Simulation summary

At the PBE level, In3GaN4 (space group Pm-3m) shows a bulk modulus K of 165 GPa.
According to LDA, ordered GeS$_{0.25}$Se$_{0.75}$ (space group #6) has a V/N of 21 Å3/atom.
According to PBE0@PBE, AlB$_2$N$_3$ (space group #194) (under 6 GPa) has a calculated electronic band gap of 3.9 eV.
At the LDA level, Ba$_2$TaIrO$_6$ (space group #123) shows a V/N of 13 Å3/atom.
According to vdW-DF, Cs$_2$Ni$_2$Cl$_3$I$_3$ (space group #8) (opposite spins on successive (001) layers) has a maximum spin magnetic moment on a single atom of 1.370 μB and an E − E(FM start) of -2.00 meV per Ni atom.
At the PBEsol level, ZrTaNb2N4 (space group R-3m) (at 8 GPa) shows a density of states N(E) averaged over approximately E$_F$ ± 0.2 eV of 0.379 states/eV per atom.
At the LAK level, GeSb$_2$Se$_4$ (space group #119) shows a V/N of 28 Å3/atom.
According to PBE, AlN (space group F-43m) has a V/N of 11 Å3/atom. In experiments on AlN (P63mc), the volume is 10.43 Å³/atom (diffraction).
According to LDA, ZrMo3N4 (space group C2/m) (remark: doubtful: it includes the strain energy of another functional's geometry) has a formation energy of -1.0 eV per atom.
According to PBE, Li$_2$VInO$_4$ (space group #10) has a density of states N(E) averaged over approximately E$_F$ ± 0.2 eV of 0.349 states/eV per atom, a spin polarization near the Fermi level of 100 % and a maximum spin magnetic moment on a single atom of 1.815 μB.
At the GW (G0W0@PBE) level, PbSnI$_6$ (space group #146) (-2.4% strain applied along the [11$\bar{2}$0] axis) shows a calculated electronic band gap of 1.6 eV.
According to GFN1-xTB (tight binding), hcp Ru (space group P63/mmc) (-1.5% biaxial strain in the (10-10) plane) has a ΔE vs. the undeformed cell of 10.32 meV/atom and a direction-averaged in-plane stress σ$_{ip}$ (positive for tension) of -8.196 GPa.
According to SevenNet-0 (machine-learned potential), Zr$_6$PdZn (space group #200) has a Voigt–Reuss–Hill shear modulus of 16.09 GPa, a Hill Young's modulus E$_H$ of 45.77 GPa, an elastic tensor component C$_{11}$ of 124.7 GPa, an elastic tensor component C$_{12}$ of 85.07 GPa and an elastic tensor component C$_{44}$ of 13.99 GPa.
At the PET-OMat-S (machine-learned potential) level, Ga-I (+1% strain applied along the [010] axis) (remark: without LO-TO splitting) shows a highest phonon wavenumber at q = 0 (without LO–TO splitting) of 221 1/cm. Experiment gives unstrained Ga (Cmce) a highest zone-centre phonon of 246 cm⁻¹ (Raman scattering).
At the r2SCAN level, MgCdZn$_2$S$_4$ (space group #156) ((0001) biaxial strain, ε = -1.5%) shows an electron effective mass m* of 0.21 m_0.
At the r2SCAN level, HfZr$_2$O$_6$ (space group #164) shows a formation energy of -3.7 eV per atom.
According to r2SCAN, ordered Si$_{0.375}$Ge$_{0.625}$ (space group #8) has a calculated direct band gap of 0.488 eV.
At the PET-MAD-S 1.6+D3(BJ) (machine-learned potential) level, Ga$_4$Al$_2$SbPAs$_4$ (space group #5) ((001) biaxial strain, ε = -2%) shows a ΔE vs. the undeformed cell of 6.286 meV/atom and a direction-averaged in-plane stress σ$_{ip}$ (positive for tension) of -2.243 GPa.
At the r2SCAN level, PbGe$_7$ (space group #156) (+1.2% strain applied along the [1$\bar{1}$00] axis) shows a density of states N(E) averaged over approximately E$_F$ ± 0.2 eV of 0.117 states/eV per atom.
At the PBEsol level, TaCr$_5$N$_6$ (space group #187) ((0001) biaxial strain, ε = -1.5%) shows a density of states N(E) averaged over approximately E$_F$ ± 0.4 eV of 0.613 states/eV per atom.
According to r2SCAN, InAl$_2$BP$_4$ (space group #156) has a wavenumber of the lowest-lying optical phonon at the Brillouin zone centre (negative if imaginary) of 57.01 1/cm.
According to PET-OMat-S (machine-learned potential), praseodymium rhodium carbide (PrRh3C2) (space group P6/mmm) has a Voigt–Reuss–Hill shear modulus of 87.69 GPa, a Hill Young's modulus E$_H$ of 231.2 GPa, an elastic tensor component C$_{11}$ of 331.9 GPa, an elastic tensor component C$_{12}$ of 128.2 GPa, an elastic tensor component C$_{13}$ of 165.0 GPa and an elastic tensor component C$_{33}$ of 327.2 GPa.
At the r2SCAN level, TaRuS$_4$ (space group #14) shows a density of states N(E) averaged over approximately E$_F$ ± 0.4 eV of 0.438 states/eV per atom.
According to LAK, Ag$_2$Cu$_3$NiSn$_2$ (space group #38) (+2% biaxial strain parallel to (001), zero out-of-plane strain) has a density of states N(E) averaged over approximately E$_F$ ± 0.2 eV of 0.390 states/eV per atom.